DFT results

olivine-type Mg$_{2}$SiSe$_{4}$ by G0W0 with spin-orbit coupling => theoretical E$_{g}$ 3.88 eV
Ag1 Te2 Tm1 in P$\bar{3}$m1 by HSE06 (remark: 4f levels left out) => theoretical E$_{g}$ 1.18 eV
Cs1 S2 Sb1 in P2$_{1}$/c by HSE06 => theoretical E$_{g}$ 2.62 eV
O3 Sc1 Y1 in Ibca by PBE0 => theoretical E$_{g}$ 6.37 eV; vs measured: O3 Sc1 Y1 (phase not stated): band gap 5.8 eV (film, co-sputtered on Ge)
Ca1 Sn4 Te5 in R$\bar{3}$m by r2SCAN+rVV10 => theoretical E$_{g}$ 0.42 eV
F6 Sn1 Zn1 in R$\bar{3}$ by r2SCAN => theoretical E$_{g}$ 4.65 eV
In1 Te2 Y3 in C2/m by HSE06 => theoretical E$_{g}$ 0.00 eV
MgBe2P2 in P-3m1 by HSE06 => theoretical E$_{g}$ 1.31 eV
Pb in Fm$\bar{3}$m by r2SCAN+rVV10 => theoretical E$_{g}$ 0.00 eV; vs measured: band gap 0 eV (a metal, no gap)
As4 Ga4 S1 Zn1 in R3m by DD-RSH-CAM with spin-orbit coupling => theoretical E$_{g}$ 1.50 eV
Bi2 Nb2 O9 Sr1 in Cmc2$_{1}$ by HSE06 => theoretical E$_{g}$ 3.77 eV; vs measured: band gap 3.43 eV (orthorhombic)
GaAl3N4 in Pmn21 by G0W0 with spin-orbit coupling => theoretical E$_{g}$ 5.59 eV; vs measured: Al0.75Ga0.25N (alloy, wurtzite, P63mc): band gap 5.25 eV (film, 300 K, deep-UV photoluminescence)
Ge2ON2 in Cmc21 by HSE06 => theoretical E$_{g}$ 4.43 eV
Bi7 O18 Ta3 in C2/m by DD-r2SCANH with spin-orbit coupling => theoretical E$_{g}$ 3.66 eV
Al1 Sb1 Te1 Zn1 in R3m by HSE06 => theoretical E$_{g}$ 2.00 eV
Ba1 O11 Ta2 V2 in R$\bar{3}$m by r2SCAN => theoretical E$_{g}$ 3.07 eV; vs measured: band gap 2.36 eV (powder, UV-vis diffuse reflectance)
Cu1 Li2 Sb1 in F$\bar{4}$3m by DD-r2SCANH with spin-orbit coupling => theoretical E$_{g}$ 0.85 eV
2H-MoSe2 in P63/mmc by DD-r2SCANH with spin-orbit coupling => theoretical E$_{g}$ 1.34 eV; vs measured: band gap 1.09 eV (indirect)
Ge1 Mg3 O5 in P6$_{3}$mc by r2SCAN => theoretical E$_{g}$ 1.96 eV
Cs3 F8 V1 in P6$_{3}$mc by r2SCANh => theoretical E$_{g}$ 2.58 eV
huttonite (ThSiO$_{4}$) by DD-RSH-CAM with spin-orbit coupling => theoretical E$_{g}$ 8.68 eV
Br3 Cr1 in P6$_{3}$/mcm by r2SCAN+U+rVV10 => theoretical E$_{g}$ 1.99 eV; vs measured: Br3 Cr1 (R-3): optical gap 1.68 eV (4.2 K, optical absorption)
B3 Cd4 Lu1 O10 in Cm by HSE06 => theoretical E$_{g}$ 3.73 eV
Bi2 O6 Sr1 in P$\bar{3}$1m by HSEsol => theoretical E$_{g}$ 3.00 eV; vs measured: optical gap 1.93 eV (diffuse reflectance)
Er3 N1 Tl1 in Pm$\bar{3}$m by r2SCAN (remark: 4f levels left out) => theoretical E$_{g}$ 0.00 eV
Ba1 O4 in P$\bar{1}$ by PBE0 => theoretical E$_{g}$ 3.17 eV
La2 O5 Sr2 in Cmcm by DD-RSH-CAM with spin-orbit coupling => theoretical E$_{g}$ 5.77 eV
NaPaO3 in Pm-3m by HSE06 => theoretical E$_{g}$ 4.69 eV
pyrochlore Nd$_{2}$Zr$_{2}$O$_{7}$ by an optimally tuned hybrid (remark: 4f levels left out) => theoretical E$_{g}$ 5.78 eV
In1 Na1 O8 W2 in P2/c by DD-r2SCANH with spin-orbit coupling => theoretical E$_{g}$ 5.81 eV
Cd2ZnS3 in Imm2 by HSE06 => theoretical E$_{g}$ 2.35 eV
As1 N3 Sn1 in P2$_{1}$ by HSE06 => theoretical E$_{g}$ 2.96 eV